Simulation summary

Task: estimate the SevenNet-0 (machine-learned potential) result for RuPdPtNi (Pmmm).
Answer: V/N 14.0 Å3/atom

Task: estimate the PET-MAD-S 1.6 (machine-learned potential) result for TaVO5 (Pmc21) (remark: doubtful: it relaxed to a cell whose proportions differ from the given one's by over 8%).
Answer: V/N 15.6 Å3/atom
In the lab, TaVO5 (Pnma) shows a volume of 16.19 Å³/atom (diffraction).

Q: What does PET-OMat-S (machine-learned potential) give for Fe$_{4}$Co$_{3}$Pd (Cmmm)?
A: The V/N is 12.1 Å3/atom.

Q: What does rSCAN give for ordered K$_{0.5}$Li$_{0.5}$TaO$_{3}$ (Cmmm)?
A: The V/N is 12.4 Å3/atom.

Q: What does PBE give for Cs$_{2}$RbPb$_{3}$I$_{9}$ (P-3m1)?
A: The V/N is 52.0 Å3/atom.

Q: What does PBEsol give for MgGeN$_{2}$ (magnesium germanium nitride) (R-3m) ((0001)-plane biaxial strain: +1%)?
A: The V/N is 9.6 Å3/atom.

Task: estimate the MACE-MPA-0 (machine-learned potential) result for YNbO$_{4}$ (yttrium niobate) (P-4m2).
Answer: V/N 11.8 Å3/atom
Experiment gives YNbO4 (C2/c) a volume of 12.36 Å³/atom (diffraction).

Q: What does LDA give for MnWCoNi (Fmmm) ((001)-plane biaxial strain: +1.5%)?
A: The V/N is 11.4 Å3/atom.

Q: What does r2SCAN give for ordered Ge$_{0.2}$Sn$_{0.8}$S$_{0.4}$Te$_{0.6}$ (I4mm)?
A: The V/N is 29.1 Å3/atom.

Q: What does rigid-ion Morse (force field) give for ZrSiO$_{4}$ (zirconium silicate) (P-3m1)?
A: The V/N is 23.9 Å3/atom.
Experiment gives ZrSiO4 (I41/amd) a volume of 10.88 Å³/atom (diffraction).

Q: What does PET-MAD-S 1.6 (machine-learned potential) give for ordered PtSn$_{0.5}$Si$_{0.5}$ (Pmn2$_{1}$)?
A: The V/N is 17.3 Å3/atom.

Task: estimate the PBEsol result for NaCl-type indium monotelluride (at 4 gigapascals).
Answer: V/N 27.3 Å3/atom
In experiments on InTe (Fm-3m) at ambient pressure, the volume is 29.22 Å³/atom (diffraction).

Task: estimate the PBEsol result for ZrNiH$_{2}$ (Cmmm).
Answer: V/N 8.6 Å3/atom

Task: estimate the SevenNet-0 (machine-learned potential) result for cubic yttrium oxide (Ia-3).
Answer: V/N 15.3 Å3/atom
In the lab, it shows a volume of 14.87 Å³/atom (diffraction).

Task: estimate the PBEsol result for Ti$_{3}$NbCo$_{8}$ (P-4m2) (+2% strain applied along the [110] axis).
Answer: V/N 11.9 Å3/atom

Q: What does PBE give for ordered Zr$_{2}$Al$_{0.5}$In$_{0.5}$ (P-6m2)?
A: The V/N is 21.8 Å3/atom.

Task: estimate the EAM (force field) result for Fe$_{4}$Ni (Fmmm).
Answer: V/N 11.7 Å3/atom

Q: What does PBEsol give for AuAg2Sn (Fm-3m)?
A: The V/N is 18.5 Å3/atom.

Q: What does PBE give for Ba$_{3}$SrNb$_{2}$O$_{9}$ (P-3m1)?
A: The V/N is 16.2 Å3/atom.
As measured, Ba3SrNb2O9 (P63/mmc) has a volume of 16.33 Å³/atom (diffraction).

Q: What does MACE-MPA-0 (machine-learned potential) give for TlBiS2 (R-3m)?
A: The V/N is 28.1 Å3/atom.
As measured, it has a volume of 26.59 Å³/atom (295 K, diffraction).

Q: What does r2SCAN+D3(BJ) give for TeI2 (P42/mnm) (at 0.5 GPa)?
A: The V/N is 46.6 Å3/atom.

Task: estimate the MACE-MPA-0 (machine-learned potential) result for InSbTe$_{3}$ (Immm) (at 4 gigapascals).
Answer: V/N 29.4 Å3/atom

Q: What does PBEsol give for ordered Sc$_{0.75}$In$_{0.25}$N (C2/c)?
A: The V/N is 11.5 Å3/atom.

Q: What does r2SCAN give for ordered Hf$_{0.25}$Zr$_{0.75}$O$_{2}$ (I-42m) (at 6 gigapascals)?
A: The V/N is 10.9 Å3/atom.

Q: What does r2SCAN give for CaCd$_{2}$As$_{2}$ (P-3m1)?
A: The V/N is 24.3 Å3/atom.
When it is measured, the volume is 23.99 Å³/atom (diffraction).

Task: estimate the PET-MAD-S 1.6 (machine-learned potential) result for rhombohedral double perovskite Ba$_{2}$BiTaO$_{6}$.
Answer: V/N 15.8 Å3/atom

Task: estimate the MACE-MPA-0 (machine-learned potential) result for Nb$_{2}$MoN$_{3}$ (Immm).
Answer: V/N 11.0 Å3/atom

Task: estimate the MACE-MPA-0 (machine-learned potential) result for ordered Mg$_{0.5}$Zn$_{0.5}$SiO$_{3}$ (Cm).
Answer: V/N 10.1 Å3/atom

Task: estimate the PBE result for TaWC$_{2}$ (R-3m) (-1.2% strain applied along the [1-100] axis).
Answer: V/N 10.8 Å3/atom

Task: estimate the PBE result for Ni$_{3}$Ga$_{4}$ (C2/m).
Answer: V/N 14.8 Å3/atom
Experimentally, Ni3Ga4 (Ia-3d) has a volume of 13.27 Å³/atom (diffraction).

Q: What does rev-vdW-DF2 give for ordered W$_{0.5}$Mo$_{0.5}$Te$_{2}$ (P-6m2) ((0001)-plane biaxial strain: -1.5%)?
A: The V/N is 24.8 Å3/atom.

Q: What does PBEsol give for Al$_{2}$B$_{2}$N$_{3}$Sb (P3m1) (at 20 gigapascals)?
A: The V/N is 10.0 Å3/atom.